DFT results

| Formula | Space group | System | Theory | Remark | Result | experimental value |
|---|---|---|---|---|---|---|
| CsV3O8 | P21/m | electrons | HSE06 + SOC | - | S at carrier concentration 1e+18 cm⁻³ and T = 900 K -730 uV/K; S at carrier concentration 1e+19 cm⁻³ and T = 900 K -531 uV/K; S at carrier concentration 1e+20 cm⁻³ and T = 900 K -333 uV/K; S at carrier concentration 1e+21 cm⁻³ and T = 900 K -136 uV/K | - |
| ZnMo2O7 | P21 | - | r²SCAN | signs depend on the cell's orientation | 22 component of the linear electro-optic tensor r -4.39 pm/V; 43 component of the linear electro-optic tensor r -1.74 pm/V; 41 component of the linear electro-optic tensor r -1.10 pm/V; 12 component of the linear electro-optic tensor r -0.56 pm/V; 61 component of the linear electro-optic tensor r -0.47 pm/V; 52 component of the linear electro-optic tensor r -0.46 pm/V | - |
| MgAl2Te2Se2 | P1 | - | r²SCAN+rVV10 and r²SCAN | - | largest squared electromechanical coupling factor for thickness-shear vibration 1.6 %; maximum e_31,f 0.17 C/m²; maximum energy harvesting figure of merit 0.4 GPa | - |
| CuAuGa2S4 | I-4 | n-type conduction | HSE06 + SOC | - | S at carrier concentration 1e+18 cm⁻³ and T = 300 K -266 uV/K; S at carrier concentration 1e+19 cm⁻³ and T = 300 K -102 uV/K; S at carrier concentration 1e+20 cm⁻³ and T = 300 K -27 uV/K | - |
| KCrF6 | R-3 | - | r²SCAN+U | has imaginary modes; without LO-TO splitting | highest phonon wavenumber at q = 0 (without LO–TO splitting) 662 cm⁻¹ | - |
| La2O2Se | P-3m1 | at 600 K | r²SCAN | - | heat-carrier mean free path (median) 19 nm; median phonon group velocity (heat-carrying modes) 2.5 km s⁻¹; κ-weighted median phonon relaxation time 7.8 ps | - |
| Zn4In2O7 | P63/mmc | - | r²SCAN + SOC | The undoped crystal's own electrons and holes change the coefficient by 10 μV/K or more up to 10¹⁸ per cm³ at 900 K, and the second set's often at heavier doping and lower temperature too. Those values hang on the gap, and on giving electrons and holes the same relaxation time. r2SCAN usually makes a gap too narrow. HSE06 gives these bands a gap of 2.26 eV | Seebeck coefficient at zero doping and T = 600 K -827 uV/K; Seebeck coefficient at zero doping and T = 900 K -536 uV/K | - |
| V3Al | Pm-3n | - | r²SCAN | without LO-TO splitting | highest phonon wavenumber at q = 0 (without LO–TO splitting) 355 cm⁻¹ | - |
| Cu2MgSnSe4 | I-4 | n-type conduction | r²SCAN + SOC | The undoped crystal's own electrons and holes change the coefficient by 10 μV/K or more up to 10¹⁸ per cm³ at 600 K and up to 10¹⁹ at 900 K, and the second set's often at heavier doping and lower temperature too. Those values hang on the gap, and on giving electrons and holes the same relaxation time. r2SCAN usually makes a gap too narrow. HSE06 gives these bands a gap of 0.93 eV | S at carrier concentration 1e+18 cm⁻³ and T = 300 K -174 uV/K; S at carrier concentration 1e+19 cm⁻³ and T = 300 K -67 uV/K; S at carrier concentration 1e+20 cm⁻³ and T = 300 K -62 uV/K | - |
| RhIn3 | P42/mnm | Rh 3d level, reference: rhodium, in space group 225 | r²SCAN | - | electron binding energy with the Fermi level taken as zero 307.26 eV; core-level shift 0.06 eV; initial-state BE shift -0.34 eV; core-level shift due to final-state effects 0.40 eV | - |
| AgCuIn2Te4 | I-4 | - | r²SCAN and r²SCAN+rVV10 | - | ε_inf 11.0; ionic permittivity 2.31; index of refraction (n) 3.32; linear birefringence 0.025; sub-bandgap reflectance 0.289; electronic part of the polarisability (α_el) 46.4 Å³ per formula unit | - |
| cubic sodium tungsten bronze (NaWO3) | - | - | r²SCAN | - | average volume per atom 12 Å^3/atom | volume = 11.50 Å³/atom (diffraction) |
| InNbO4 | C2/m | holes | HSE06 + SOC | - | peak τ-scaled power factor σS²/τ at 300 K 13 ×10¹⁰ W/(m K² s); peak τ-scaled power factor σS²/τ at 600 K 26 ×10¹⁰ W/(m K² s); peak τ-scaled power factor σS²/τ at 900 K 36 ×10¹⁰ W/(m K² s) | - |
| SrCaTeSe | R3m | - | r²SCAN | - | ordinary refractive index 2.317; refractive index n_c (E ∥ c) 2.306 | - |
| Mg2ZnO3 | P-3m1 | for T = 300 K | r²SCAN | - | upper cut-off frequency enclosing 50% of the integrated spectral thermal conductivity κ(ω) 118 cm⁻¹; upper cut-off frequency enclosing 90% of the integrated spectral thermal conductivity κ(ω) 377 cm⁻¹ | - |
| TbIr3B2 | P6/mmm | - | HSE | - | Seebeck coefficient at zero doping and T = 300 K -5 uV/K; Seebeck coefficient at zero doping and T = 600 K -10 uV/K; Seebeck coefficient at zero doping and T = 900 K -14 uV/K | - |
| LaCuW2O8 | P-1 | - | r²SCAN | - | average volume per atom 14 Å^3/atom | volume = 13.50 Å³/atom (diffraction) |
| Hf3O3N2 | Cmcm | at 600 K | r²SCAN | - | heat-carrier mean free path (median) 45 nm; median phonon group velocity (heat-carrying modes) 2.8 km s⁻¹; κ-weighted median phonon relaxation time 13 ps | - |
| MgAl2SnO6 | R3 | - | r²SCAN | - | wavenumber ν̃ of the most intense IR line 539 cm⁻¹; highest infrared intensity among the vibrational modes 1717 km/mol; summed IR intensity ΣI_IR 7518 km/mol; highest polar longitudinal optical phonon frequency 794 cm⁻¹ | - |
| V2O3 | P-1 | - | HSE | - | ε_inf 5.19; index of refraction (n) 2.28; linear birefringence 0.216; sub-bandgap reflectance 0.152; electronic part of the polarisability (α_el) 7.44 Å³ per formula unit | - |
| BaYCuSe3 | Cmcm | - | r²SCAN+rVV10 | - | Ba rms displacement from equilibrium along a, ⟨u_a²⟩^(1/2), at 298 K 0.088 Å; root mean square displacement (RMSD) of Ba along the crystallographic b axis at 298 K 0.103 Å; root-mean-square displacement of barium along the c axis at 298 K 0.133 Å; Y rms displacement from equilibrium along a, ⟨u_a²⟩^(1/2), at 298 K 0.088 Å; root mean square displacement (RMSD) of Y along the crystallographic b axis at 298 K 0.099 Å; root-mean-square displacement of yttrium along the c axis at 298 K 0.086 Å | - |
| MnVF4 | P21/c | at 300 K | r²SCAN+U | - | heat-carrier mean free path (median) 21 nm; median phonon group velocity (heat-carrying modes) 2.8 km s⁻¹; κ-weighted median phonon relaxation time 6.2 ps | - |
| Cu7Ge | Fm-3m | - | r²SCAN | - | highest phonon frequency ω_max 247 cm⁻¹; ⟨ω_ph⟩ 159 cm⁻¹; Debye temperature from the mean lattice vibrational frequency 304 K; largest gap in the vibrational density of states (VDOS) 0 cm⁻¹; vibrational zero-point energy 29.5 meV/atom; isochoric specific heat capacity (298 K) 0.366 J/(g K) | - |
| La12Ni6Zn | Im-3 | - | r²SCAN | - | median phonon energy weighted by contribution to the resistivity at 77 K 5.3 meV | - |
| CuPt-ordered Ga2AsP | R3m | valence-band holes | HSE06 + SOC | - | peak τ-scaled power factor σS²/τ at 300 K 8.4 ×10¹⁰ W/(m K² s); peak τ-scaled power factor σS²/τ at 600 K 29 ×10¹⁰ W/(m K² s); peak τ-scaled power factor σS²/τ at 900 K 57 ×10¹⁰ W/(m K² s) | - |
| TbBS3 | Pna21 | - | r²SCAN | 4f levels left out | theoretical smallest valence-to-conduction band separation at the same k-point 2.76 eV | - |
| CaIn2P2 | P63/mmc | for T = 600 K | r²SCAN | - | κ_ph 2.8 W m-1 K-1; isotopically pure lattice thermal conductivity 2.9 W m-1 K-1; polycrystalline lattice thermal conductivity (100 nm grain size) 1.9 W m-1 K-1; lattice component of thermal diffusivity 1.7 mm²/s; volumetric heat capacity at constant volume 1.64 MJ/(m³ K); anharmonic linewidth/frequency (heat-capacity-weighted, %) 3.4 | - |
| Fe2AlB2 MAB phase | - | - | r²SCAN | - | mean coefficient of linear thermal expansion at 1000 K 9.3 ppm/°C; mean coefficient of linear thermal expansion at 1300 K 9.3 ppm/°C | - |
| SrCaGe | Pnma | for T = 600 K | r²SCAN | - | κ_L,a 0.88 W m-1 K-1; b-direction phonon thermal conductivity k_ph 0.97 W m-1 K-1; lattice thermal conductivity along the c axis 0.98 W m-1 K-1 | - |
| CrS2 | R3m | for T = 300 K | r²SCAN+rVV10 | - | median group speed of heat-carrying modes in the direction of best heat conduction 3.2 km s⁻¹; median phonon scattering time for heat-carrying modes in the direction of best heat conduction 17 ps | - |
| Y5Al3C4 | P4/mbm | - | r²SCAN | - | Drude plasma frequency in the a direction 1.9 eV; c-axis plasma frequency 2.8 eV | - |
| NiC4O4·4H2O | C2/c | - | r²SCAN+U+rVV10 | without LO-TO splitting | highest phonon wavenumber at q = 0 (without LO–TO splitting) 3684 cm⁻¹ | - |